DFT results

Cs2Ti2TeSe3 (P1) | r²SCAN | vt (polycrystal) 1.245 km/s | Debye temperature from elastic constants 123.4 K
Nb8Mn3Fe5 (Pm-3m) | mBEEF | near-Fermi-level density of states (DOS, window half-width ≈ 0.4 eV) 0.687 states/eV per atom | DOS spin polarization near EF 38.54 % | maximum site-projected spin moment 1.836 μ_B
Y4P3Se (I4/mmm, No. 139), neutral phosphorus monovacancy (site 1 of 2), 32-atom cell, from the pure elements | OFR2 (remark: doubtful: it includes the strain energy of another functional's geometry) | defect formation energy 4.08 eV
Y4Co4InGa (C2, No. 5) | r²SCAN | Voigt-Reuss-Hill Poisson ratio ν_VRH 0.307 | polycrystalline longitudinal elastic wave velocity vl 4.360 km/s | vt (polycrystal) 2.300 km/s | Debye temperature from elastic constants 285.7 K
V2IrC (R3m), (11-20) surface, 8.5 Å film | HSEsol | work function 4.22 eV
Ga2Al3 (R-3m, No. 166), substitutional lead on the aluminum site (next to 6 Al and 6 Ga), 1 in 21 | HSE | substitutional energy 0.94 eV
Ti5WRu6 (Immm), (001) surface, 19.4 Å film | r²SCAN | near-Fermi-level density of states (DOS, window half-width ≈ 0.2 eV) 0.554 states/eV per atom
RhTeCl (C2/m, No. 12) | HSE06+D3(BJ) | theoretical E_gap 1.66 eV; vs expt.: band gap = 0.7 eV (295 K, transmission EELS excitation onset)
Pd4Cu5 (I4/mmm, No. 139), (110) surface, 11.3 Å film | r²SCAN | near-Fermi-level density of states (DOS, window half-width ≈ 0.2 eV) 0.533 states/eV per atom
Hf2RuGe2 (P4/mbm, No. 127), (100) surface, 6.4 Å film | GGA-PBEsol | near-Fermi-level density of states (DOS, window half-width ≈ 0.2 eV) 0.640 states/eV per atom
PdSe (P42/m, No. 84), substitutional yttrium on the palladium site (site 1 of 3), 1 in 16 | GAM | near-Fermi-level density of states (DOS, window half-width ≈ 0.4 eV) 0.277 states/eV per atom
Ga4BAs5 (I-4, No. 82) | r²SCAN | lattice constant a 8.661 Å | c lattice constant 5.502 Å
Sn3PtS6Se2 (P3m1, No. 156), substitutional phosphorus on the selenium site (next to 3 Pt), 1 in 6 | ωB97X (remark: doubtful: the run may have ended in a false, metastable or unconverged electronic or spin state) | theoretical gap between the highest occupied and lowest unoccupied levels 0.000 eV | total magnetization of the cell 0.500 μ_B | maximum site-projected spin moment 0.146 μ_B
AuSnSb (P3m1, No. 156), neutral antimony monovacancy, 27-atom cell, from the pure elements | OFR2 (remark: doubtful: it includes the strain energy of another functional's geometry) | defect formation energy 1.02 eV
ZrNb2C2 (Immm, No. 71) | r²SCAN+SOC | formation enthalpy -0.79 eV per atom
Bi2O2Se (C2/c), (001) surface, 8.6 Å film | r²SCAN | γ_surf 0.43 J/m²
IrRh2CoAl4 (R-3m, No. 166), (11-20) surface, 4.2 Å film | r²SCAN+rVV10 (remark: doubtful: it includes the strain energy of another functional's geometry) | γ_surf 2.42 J/m²
LiMoOsAl (F-43m), (110) surface, 8.5 Å film | vdW-DF-cx (remark: doubtful: it includes the strain energy of another functional's geometry) | γ_surf 2.65 J/m²
TiZr4In (P2/m, No. 10) | r²SCAN | V/N 21.8 Å³ per atom
RbLi2SbBr6 (R-3, No. 148), substitutional tin on the antimony site, 1 in 4 | GGA-PBEsol | total magnetization of the cell 1 μ_B | maximum site-projected spin moment 0.254 μ_B
marcasite-type OsTe2, (010) surface, 12.8 Å film | r²SCAN | γ_surf 1.15 J/m²
InSiTe3 (P-31m, No. 162), sheet, 1 layer | GAM | CBM depth below vacuum 4.13 eV
Sc2SiSe (Cmcm, No. 63), (110) surface, 7.6 Å film | WC | work function 2.79 eV
Sc8Ag3AuHg2Al2 (Cm, No. 8) | r²SCAN | V/N 20.2 Å³ per atom